compound  space group  system  expt.  theory  remark  calculated E_g [eV]
Ni5AsTe2  I4/mmm, No. 139  2D form, 3 layers  -  HSE06+D3(BJ)  -  0.00
WMoIrAg  Pmma, No. 51  -  -  HSEsol  -  0.00
Zn3Al4Ga  R-3m, No. 166  -  -  DFT-HSE06  -  0.00
Ba3Au  -  (11-20) surface slab, about 14 Å thick, with Ag for the outermost Au  -  DFT-HSE06  -  0.00
CoPt  -  (10-10) film, about 9 Å thick, with Pd for the outermost Pt  -  HSE03  -  0.00
SnGe2SeTe2(010) surface  Cm, No. 8  8.3 Å film  -  DFT-HSE06  -  0.69
BaPt2Sb2  C2/m  (110) surface, 14.3 Å film  bulk BaPt2Sb2 (monoclinic variant of CaBe2Ge2 type, C2/m): band gap = 0 eV (a metal, no gap)  DFT (LDA)  -  0.00
PdNb2Te4Se2  Cm, No. 8  -  -  DFT-HSE06  -  0.00
Hg3Cd3Se2Te4  Pmm2, No. 25  -  -  DFT-HSE06  -  0.49
FeCo6Pd(11-20) surface  P3m1, No. 156  3.8 Å film  -  DFT-r2SCAN  -  0.00
CoNi2Cu3  Pm, No. 6  -  -  DFT-HSE06  -  0.00
LaPdGa4(110) surface  Cmcm, No. 63  4.2 Å film  -  DFT-PBEsol  -  0.00
KCrO2  P63/mmc  (11-20) surface, 7.6 Å film  -  DFT-HSE06  not the ground state  1.95
IrRhGe4  I41/amd  (100) surface, 8.3 Å film  -  DFT-HSE06  -  0.00
Lu2Ge2O7(110) surface  C2/m, No. 12  10.7 Å film  -  DFT-PBEsol  -  3.49
CaCuAs(11-20) surface  P-6m2, No. 187  10.2 Å film  -  DFT-HSE06  doubtful  0.36
CaZnSbH  R3m  (11-20) surface, 8.6 Å film  -  DFT-PBEsol  -  1.08
Ti2Ni3Si4  Cmce, No. 64  -  -  DFT-HSE06  -  0.00
Y2InN(001) surface  Cmcm, No. 63  4.8 Å film  -  HSEsol  -  0.00
CaIr2Zn4  I4/mmm, No. 139  -  -  HSEsol  -  0.00
MgSc2Au2  P4/mbm, No. 127  -  -  r2SCAN+D3(BJ)  -  0.00
CdHg2Zn2Se5(100) surface  I-4m2, No. 119  4.2 Å film  -  DFT-PBEsol  -  1.47
CdI2  R-3m, No. 166  2D form, 3 layers  CdI2 (P63mc): band gap = 3.2 eV (an indirect gap, at an unstated temperature, by optical absorption, on a single crystal)  DFT (LDA)  -  2.32
Zr2TiSe6  P-31m  sheet, 1 layer  -  rev-vdW-DF2  -  0.16
Hf2InN  R3m, No. 160  -  -  DFT-HSE06  -  0.00
LuAgTe2(100) surface  P-421m, No. 113  3.4 Å film  -  HISS  -  1.93
SrZnBiSb(100) surface  I4/mmm, No. 139  4.5 Å film  -  SG4  -  0.33
FeBi2(101) surface  I4/mcm, No. 140  4.4 Å film  -  DFT-r2SCAN  -  0.00
Ge4Ga4Bi4Se3S  P3m1, No. 156  -  -  HSE06+D3  -  0.54
HoNi2B2C  I4/mmm  -  band gap = 0 eV (a metal, no gap)  DFT-r2SCAN  -  0.00
CaCo2SiP(100) surface  I4mm, No. 107  7.6 Å film  -  DFT-HSE06  -  0.00
SrCuZn2Ga  Imm2  (100) surface, 8.5 Å film  -  DFT-PBEsol  -  0.00